Cs$_2$CdS$_2$ (space group Ibam), ε$_{biax}$ = -0.8% in the (010) plane
functional: r2SCAN meta-GGA
calculated E$_g$ (direct): 2.931 eV

InAl4N5 (space group R-3m)
functional: DFT (PBEsol)
elastic tensor component C$_{13}$: 76.69 GPa
elastic tensor component C$_{33}$: 585.3 GPa
elastic tensor component C$_{44}$: 157.3 GPa
Poisson's ratio (Hill): 0.205
longitudinal sound velocity v$_l$ (polycrystalline): 9.491 km/s
transverse elastic wave velocity in the polycrystal: 5.781 km/s

Ni$_5$Sn (space group Cmmm)
functional: DFT (PBEsol)
atomic volume: 11.7 Å3/atom

BaPtGa (space group P4/nmm)
functional: vdW-DF-C09
atomic volume: 26.5 Å3/atom

La$_2$CuNi$_2$ (space group Immm)
functional: r2SCAN meta-GGA
λ$_{ep}$: 0.902
electronic mean free path at T = 300 K: 1.922 nm

molybdenum monoarsenide (MoAs) (space group P4/nmm)
functional: DFT-LDA
atomic volume: 15.0 Å3/atom

ordered Sr$_{0.5}$Ca$_{0.5}$O (space group P4/mmm), (1,1) superlattice
functional: PET-MAD-S 1.6 (machine-learned potential)
atomic volume: 15.7 Å3/atom

gallium(II) sulfide (GaS) (space group Pnnm), +2% uniaxial deformation along [100]
functional: DFT (PBEsol)
atomic volume: 22.2 Å3/atom
observed: unstrained GaS (P63/mmc): volume = 21.57 Å³/atom (diffraction)

full-Heusler Ba$_2$AuSb, (001) in-plane biaxial strain of +4.5%, no out-of-plane cell relaxation
functional: PET-OMat-S+D3(BJ) (machine-learned potential)
elastic strain energy: 32.78 meV/atom
average in-plane stress (tensile positive): 3.121 GPa

ordered Mg$_{0.5}$Hg$_{0.5}$Te (space group I-42d), at a pressure of 3 GPa
functional: r2SCAN meta-GGA
remark: without LO-TO splitting
highest optical phonon frequency at Γ: 284 1/cm

Hf$_2$ZrNi$_4$Sb$_4$ (space group I-42m)
functional: B3PW91
calculated bandgap: 1.33 eV

VTa$_2$B$_2$ (space group P4/mbm)
functional: DFT (PBEsol)
atomic volume: 11.5 Å3/atom

FeMn4 (space group I4/m), at 12 GPa
functional: DFT (PBEsol)
volume change: -4.973 %

BeIn$_2$SnAs$_2$P$_2$ (space group C2)
functional: HSE06 hybrid DFT
cell length a: 12.93 angstrom
lattice parameter b: 5.730 angstrom
length of lattice vector c: 5.726 angstrom
density: 4.959 g/cm3
nearest-neighbor distance averaged over all atoms: 2.358 angstrom
angle between the a and c axes of the conventional cell: 116.0 °

ScSbO4 (space group Cmmm), +1.6% uniaxial strain along [010]
functional: DFT (PBEsol)
elastic strain energy: 2.319 meV/atom
uniaxial stress (tension positive): 4.170 GPa

TiW$_3$ (space group P2/m)
functional: DFT (PBEsol)
λ$_{ep}$: 0.419
electronic mean free path at T = 300 K: 7.575 nm

Li$_2$GeSe$_3$ (space group Imm2)
functional: DFT-LDA
atomic volume: 22.3 Å3/atom

BaFe$_2$PAs (space group I4mm), +1.5% uniaxial deformation along [100]
functional: DFT (PBEsol)
remark: without LO-TO splitting
highest optical phonon frequency at Γ: 422 1/cm

WInO$_4$ (space group Cmmm), ε$_{biax}$ = +2% in the (001) plane
functional: HSE06 hybrid DFT
calculated bandgap: 0.00 eV

ZnTe (space group P63mc)
functional: DSH
calculated bandgap: 2.59 eV
observed: ZnTe (F-43m): band gap = 2.26 eV

Ca$_4$PBiO (space group I4mm)
functional: DFT (PBEsol)
K$_0$: 53 GPa

HfCu$_3$Se$_4$ (space group P-43m)
functional: r²SCAN-L
atomic volume: 23.3 Å3/atom

magnesium metaphosphate (MgP$_2$O$_6$) (space group P-31m)
functional: DFT (PBEsol)
remark: without LO-TO splitting
highest optical phonon frequency at Γ: 896 1/cm

La$_2$AgSn$_3$ (space group Cm)
functional: AM05
calculated bandgap: 0.00 eV

CdHgZn2Te4 (space group Cm), -1% uniaxial strain along [100]
functional: HSE06 hybrid DFT
atomic volume: 31.9 Å3/atom

In$_2$Ga$_2$BNP$_4$ (space group Cm)
functional: DFT (PBEsol)
formation energy from the elements: -0.13 eV/atom

InGa2P3 (space group P3m1), -0.8% biaxial strain in the (0001) plane
functional: SG4
atomic volume: 21.4 Å3/atom

oxygen (O) (space group Cmme)
functional: DFT-LDA
lowest ω$_{opt}$(Γ) (< 0 if imaginary): 120.2 1/cm

Sc2GaN3 (space group P-3m1)
functional: PBE0-1/3
calculated E$_g$ (direct): 4.574 eV

WTiSiGe (space group Pmm2)
functional: r2SCAN meta-GGA
cell length a: 3.149 angstrom
lattice parameter b: 7.885 angstrom
length of lattice vector c: 4.896 angstrom
density: 9.080 g/cm3
nearest-neighbor distance averaged over all atoms: 2.593 angstrom

Au$_4$Cu (space group I4/mmm)
functional: r²SCAN+SOC
atomic volume: 16.2 Å3/atom

V2WO8 (space group Cm)
functional: r2SCAN meta-GGA
lowest ω$_{opt}$(Γ) (< 0 if imaginary): 29.57 1/cm
mean high-frequency relative permittivity: 5.376
directionally averaged long-wavelength refractive index: 2.319